Calculated properties

EuNbN₂ [Fd3̄m, cubic] by r2SCAN -> maximum local magnetic moment 6.42 μB, μ_0M 1.51 T, abs(P(E_F)) 33 %, energetic preference for ferromagnetism over the lowest-lying alternative ordering 3 meV per magnetic atom
BaMnO₂ [P3₁21, trigonal] by PBE -> maximum local magnetic moment 3.32 μB, μ_0M 0.00 T, energetic preference for ferromagnetism over the lowest-lying alternative ordering -263 meV per magnetic atom
Rh8Zn [I4/mmm] by r2SCAN -> maximum local magnetic moment 0.57 μB, μ_0M 0.37 T, abs(P(E_F)) 3 %, energetic preference for ferromagnetism over the lowest-lying alternative ordering 8 meV per magnetic atom
CoMn2TeO6 [R3] by r²SCAN+U -> maximum local magnetic moment 4.18 μB, μ_0M 0.31 T, energetic preference for ferromagnetism over the lowest-lying alternative ordering -27 meV per magnetic atom
Re₄CoAl₄ [I4mm, tetragonal] by r2SCAN -> maximum local magnetic moment 0.85 μB, μ_0M 0.06 T, abs(P(E_F)) 16 %, energetic preference for ferromagnetism over the lowest-lying alternative ordering 0.0 meV per magnetic atom
olivine ferric orthophosphate by r²SCAN+U -> maximum local magnetic moment 3.96 μB, μ_0M 0.00 T, energetic preference for ferromagnetism over the lowest-lying alternative ordering -31 meV per magnetic atom [measured: ordered moment 4.15 μB (for Fe, at 2 K, by neutron diffraction, on a powder)]
Cs₂CoP₂ [Cmcm, orthorhombic] by r2SCAN (remark: the magnetic order is undecided) -> maximum local magnetic moment 1.18 μB, μ_0M 0.00 T, abs(P(E_F)) 0.0 %, energetic preference for ferromagnetism over the lowest-lying alternative ordering -1 meV per magnetic atom
Mn₅Fe₂Ir₉ [I4/mmm, tetragonal] by r2SCAN -> maximum local magnetic moment 3.58 μB, μ_0M 0.10 T, abs(P(E_F)) 33 %, energetic preference for ferromagnetism over the lowest-lying alternative ordering -179 meV per magnetic atom